P (R-3m) was studied in rev-vdW-DF2, where its average volume per atom equals 25 Å³/atom. Measurements on P (Cmce) find a volume of 19.03 Å³/atom (293 K, diffraction).
PtTi4Al5 (P4/m) was studied in r2SCAN-L, where its average volume per atom equals 16 Å³/atom.
Ce2Co2TiGeH2 (P4mm, no. 99) was studied in SevenNet-l3i5 (machine-learned potential), where its average volume per atom equals 15 Å³/atom.
K5CuP2 (R-3m, no. 166) was studied in PET-OMat-S (machine-learned potential), where its average volume per atom equals 30 Å³/atom.
Cd2SSe (P3m1, no. 156) was studied in PET-OMAD-S (machine-learned potential), where its average volume per atom equals 26 Å³/atom.
Within r2SCAN, BaCa3S4 (Cmmm, no. 65) (Cmmm ordering) is found to have an average volume per atom of 26 Å³/atom.
Within vdW-DF-cx, BaCuSb (P63/mmc, no. 194) is found to have an average volume per atom of 28 Å³/atom.
Within r2SCAN, PbTiO3 (P21/m) is found to have an average volume per atom of 15 Å³/atom. As measured, PbTiO3 (P4mm) has a volume of 12.67 Å³/atom (158 K, diffraction).
BaAsTe2F (C2/m, no. 12) was studied in PET-MAD-S 1.6+D3(BJ) (machine-learned potential) (remark: doubtful: it relaxed to a cell whose proportions differ from the given one's by over 8%), where its average volume per atom equals 29 Å³/atom.
Within rev-vdW-DF2, Ta2GaCl6 (C2/m) is found to have an average volume per atom of 23 Å³/atom.
SbS2 (C2/m) (-1.5% biaxial strain in the (001) plane) was studied in rev-vdW-DF2, where its average volume per atom equals 23 Å³/atom.
Within r2SCAN+D3(BJ), germanium(IV) fluoride (C2/c, no. 15) (remark: doubtful: two programs disagree under rVV10) is found to have an average volume per atom of 14 Å³/atom. Measurements on GeF4 (I-43m) find a volume of 16.50 Å³/atom (diffraction).